Simulation summary

DFT (LDA) run on monoclinic Mg2ZnCd2O5 (space group Cm) finished: atomic volume = 13 A^3/atom
DFT-PBEsol run on B20 CoSi (space group P213) finished: atomic volume = 11 A^3/atom
vdW-DF-cx run on tetragonal Na2BrF (space group P4/mmm) finished: atomic volume = 21 A^3/atom
DFT-PBEsol run on tetragonal CrFeAs (space group P4/nmm) (remark: doubtful) finished: atomic volume = 12 A^3/atom
r2SCAN+rVV10 run on LiS (space group P63/mmc) finished: atomic volume = 16 A^3/atom
MACE-MPA-0 (machine-learned potential) run on rhombohedral Na2GeTeO6 (space group R3) finished: atomic volume = 13 A^3/atom; vs experiment: Na2GeTeO6 (P-31c): volume = 11.96 Å³/atom (diffraction)
DFT (LDA) run on triclinic SnSi2GeO8 (space group P1) (remark: doubtful: it relaxed to a cell whose proportions differ from the given one's by over 8%) finished: atomic volume = 13 A^3/atom
SevenNet-0+D3(BJ) (machine-learned potential) run on trigonal HfPt2S6 (space group P-31m) (remark: doubtful: it relaxed to a cell whose proportions differ from the given one's by over 8%) finished: atomic volume = 18 A^3/atom
r2SCAN+D3(BJ) run on orthorhombic VOCl (space group Pmmn) finished: atomic volume = 16 A^3/atom; vs experiment: volume = 16.44 Å³/atom (diffraction)
DFT-PBE run on monoclinic ZnSnO3 (space group C2/m) finished: atomic volume = 13 A^3/atom
SevenNet-0 (machine-learned potential) run on α-Ti2O3 finished: atomic volume = 11 A^3/atom; vs experiment: volume = 10.44 Å³/atom (diffraction)
PET-OMat-S (machine-learned potential) run on tetragonal Mn2ZnAl (space group P4/mmm) finished: atomic volume = 13 A^3/atom
MEAM (force field) run on rhombohedral PtCu4 (space group R-3m) finished: atomic volume = 13 A^3/atom
Stillinger-Weber (force field) run on tetragonal Zn6S5Se (space group P-4m2) finished: atomic volume = 20 A^3/atom
DFT-PBEsol run on monoclinic CdZnW2O8 (space group P2) finished: atomic volume = 12 A^3/atom
SevenNet-0 (machine-learned potential) run on ScGa3O6 (space group P1) finished: atomic volume = 11 A^3/atom
SevenNet-l3i5 (machine-learned potential) run on monoclinic In2Si2O7 (space group C2/m) finished: atomic volume = 12 A^3/atom; vs experiment: volume = 11.89 Å³/atom (300 K, diffraction)
DFT-PBE run on tetragonal NiCuZn2 (space group P4/mmm) finished: atomic volume = 13 A^3/atom
DFT (LDA) run on orthorhombic Al3P2As (space group Imm2) finished: atomic volume = 21 A^3/atom
DFT-PBE run on hexagonal Ti6BGa2 (space group P-62m) finished: atomic volume = 15 A^3/atom
SevenNet-l3i5 (machine-learned potential) run on cubic SnF2 (space group Fm-3m) finished: atomic volume = 17 A^3/atom; vs experiment: SnF2 (P212121): volume = 18.11 Å³/atom (diffraction)
DFT-PBEsol run on monoclinic SnGeSi6O16 (space group C2) finished: atomic volume = 15 A^3/atom
EAM (force field) run on monoclinic Ni2Ag3 (space group C2/m) finished: atomic volume = 15 A^3/atom
PBE+D3(BJ) run on monoclinic BiSbTe3 (space group P2/m) finished: atomic volume = 33 A^3/atom
DFT-PBE run on monoclinic Ba2BiSbS6 (space group C2/m) finished: atomic volume = 28 A^3/atom
DFT-PBE run on diamond cubic Si finished: atomic volume = 20 A^3/atom; vs experiment: volume = 20.02 Å³/atom (300 K, diffraction)
DFT-PBE run on La3Al2GaO9 (space group P-3m1) finished: atomic volume = 11 A^3/atom
DFT-PBE run on Li2CuGe (space group F-43m) finished: atomic volume = 13 A^3/atom
DFT-r2SCAN run on trigonal Sn3Si5Ge4 (space group P31m) finished: atomic volume = 24 A^3/atom
rev-vdW-DF2 run on L12 LaPb3 (space group Pm-3m) finished: atomic volume = 31 A^3/atom; vs experiment: volume = 30.16 Å³/atom (diffraction)
DFT-PBEsol run on monoclinic KVSe2 (space group C2/c) finished: atomic volume = 27 A^3/atom
PET-MAD-S 1.6 (machine-learned potential) run on hexagonal La2Pt4Ga3Al3 (space group P6/mmm) finished: atomic volume = 19 A^3/atom